DFT results

[DFT-PBEsol] alpha-tellurium dioxide, -2.4% strain applied along the [110] axis (remark: without LO-TO splitting): highest zone-center phonon = 729 cm-1 [lab value: unstrained TeO2 (alpha-TeO2 tetragonal, P41212): highest zone-centre phonon = 784 cm⁻¹ (single crystal, polarized Raman)]
[PET-OMat-S (machine-learned potential)] NbGe2Sb (space group R3m, #160) (remark: doubtful: it relaxed to a cell whose proportions differ from the given one's by over 8%; without LO-TO splitting): highest zone-center phonon = 225 cm-1
[DFT-PBE] HfPtS4, ultrathin sheet (remark: without LO-TO splitting): highest zone-center phonon = 330 cm-1
[DFT (LDA)] sylvite (potassium chloride) (remark: without LO-TO splitting): highest zone-center phonon = 162 cm-1 [lab value: highest zone-centre phonon = 145.4 cm⁻¹]
[DFT-PBE] cubic perovskite barium zirconate, -0.5% strain applied along the [111] axis (remark: without LO-TO splitting): highest zone-center phonon = 474 cm-1 [lab value: unstrained BaZrO3 (cubic perovskite, Pm-3m): highest zone-centre phonon = 516 cm⁻¹ (single crystal, infrared reflectivity with Kramers-Kronig analysis)]
[DFT-PBEsol] B1 potassium iodide, -0.5% strain applied along the [110] axis (remark: without LO-TO splitting): highest zone-center phonon = 100 cm-1 [lab value: KI (Fm-3m): highest zone-centre phonon = 101 cm⁻¹ (film, far-infrared transmission)]
[MACE-MPA-0 (machine-learned potential)] ordered Hf0.5Ti1.5AlC (space group P3m1, #156) (remark: without LO-TO splitting): highest zone-center phonon = 530 cm-1
[SevenNet-l3i5 (machine-learned potential)] Ti3Sn (space group Pm-3m, #221), +1.5% strain applied along the [001] axis (remark: without LO-TO splitting): highest zone-center phonon = 189 cm-1